Simulation summary

[PBE0@PBE] rhombohedral AlB5N6 (space group #155), (0001)-plane biaxial strain: -1%: theoretical band gap = 5.97 eV
[PET-OMat-S (machine-learned potential)] Ag3CuIn2Sn2 (space group Pm), +1.6% biaxial strain in the (100) plane: volume = 21.8 Å³/atom
[PBE+U] monoclinic Na2PtCrF7 (space group #9): volume = 14.1 Å³/atom
[GGA-PBE] Te2MoO9 (space group P-3m1), at 5 GPa: theoretical smallest direct gap = 0.787 eV
[GGA-PBEsol] rhombohedral Au2In3Sn (space group #160): energy of formation = -0.23 eV/atom
[GFN1-xTB (tight binding)] orthorhombic ordered AlP0.25As0.75 (space group #38), (001)-plane biaxial strain: -0.8%: energy relative to the unstrained cell = 0.754 meV/atom, mean in-plane stress, positive in tension = -0.707 GPa
[GGA-PBE] tetragonal Ti4CN (space group #119), under uniaxial strain of +1% in the [100] direction: density of states within about 0.2 eV of the Fermi level = 0.536 states/eV per atom
[GGA-PBE] HfCoNiSi2 (space group I-4m2), +3% uniaxial strain along [001], other dimensions held: density of states within about 0.2 eV of the Fermi level = 0.618 states/eV per atom, spin polarisation near the Fermi level = 10.14 %, largest spin moment on one atom = 0.482 μB, energy relative to the unstrained cell = 10.55 meV/atom, uniaxial stress, positive in tension = 8.260 GPa
[HSE] zinc-blende FeO, cell parameters taken from ZnO: net moment = 2.03 μB/atom
[GGA-PBEsol] BiSb3Te6, two-dimensional structure (remark: doubtful: it includes the strain energy of another functional's geometry): energy of formation = -0.09 eV/atom
[GGA-PBEsol] scotlandite (PbSO3), (010)-plane biaxial strain: +2.25%: mean electron mass = 0.62 m_e
[rev-vdW-DF2] L12 Pt3Fe: volume = 14.7 Å³/atom; vs experiment: volume 14.42 Å³/atom (diffraction)
[LDA] cubic Sr2MgWO6, pressurized to 2 GPa: theoretical band gap = 2.81 eV; vs experiment: Sr2MgWO6 (phase not stated) at ambient pressure: optical gap 3.6 eV (absorption onset, approximate)
[GGA-PBEsol] CoFe (space group I41/amd): volume = 10.8 Å³/atom; vs experiment: CoFe (Pm-3m): volume 11.66 Å³/atom (diffraction)
[GGA-PBEsol] orthorhombic MoGa4 (space group #71) (remark: doubtful): density of states within about 0.2 eV of the Fermi level = 0.247 states/eV per atom
[MACE-MPA-0 (machine-learned potential)] monoclinic ordered CoGe0.5Si0.5 (space group #4), +1.5% [001]/[010] shear strain: energy relative to the unstrained cell = 0.896 meV/atom, shear stress = 1.659 GPa
[GGA-PBE] Cd2Nb2O7 (space group Fd-3m): density = 6.022 g/cm³, mean distance to the nearest neighbour = 2.060 Å, lattice constant a = 10.49 Å, mean distance from the Nb site to its 6 nearest neighbours = 1.982 Å; vs experiment: density 6.28 g/cm³ (cubic, 298 K), a = 10.372 Å (cubic, romeite type)
[GGA-PBE] BaCaPb2O6 (space group P4/mmm) (remark: doubtful: it includes the strain energy of another functional's geometry): energy of formation = -1.54 eV/atom
[GFN1-xTB (tight binding)] hexagonal ordered W0.5Mo0.5S2 (space group #187), pressurized to 4 GPa: theoretical band gap = 1.19 eV; vs experiment: W0.5Mo0.5S2 (alloy, P63/mmc) at ambient pressure: band gap 1.4 eV (photoluminescence at ambient conditions)
[vdW-DF-cx] monoclinic ordered MoS0.5SeTe0.5 (space group #11): theoretical smallest direct gap = 1.270 eV
[HSE06@PBE] Cs2TeCl6 (space group Fm-3m), on the lattice of Rb2TeCl6: theoretical band gap = 3.26 eV; vs experiment: unstrained Cs2TeCl6 (Fm-3m): optical gap 2.51 eV (powder, optical absorption edge)
[PBE+D3(BJ)] cubic PbSiO3 (space group #221), (111)-plane biaxial strain: -0.8%: mean electronic relative permittivity = 5.846, long-wavelength refractive index (mean over directions) = 2.418, birefringence (extraordinary less ordinary index) = -0.001; vs experiment: unstrained PbSiO3 (alamosite, P2/c): size of the birefringence 0.021 (single crystal, at 589 nm); unstrained PbSiO3 (monoclinic): refractive index 1.961 (at 589 nm, anisotropic crystal)
[GGA-PBEsol] triclinic ordered BeZn0.5Cd1.5Se3 (space group #1): volume = 22.9 Å³/atom
[LDA] monoclinic ordered MnGa0.6Al0.4 (space group #12), FM: density of states within about 0.4 eV of the Fermi level = 0.562 states/eV per atom, spin polarisation near the Fermi level = -36.44 %, largest spin moment on one atom = 2.746 μB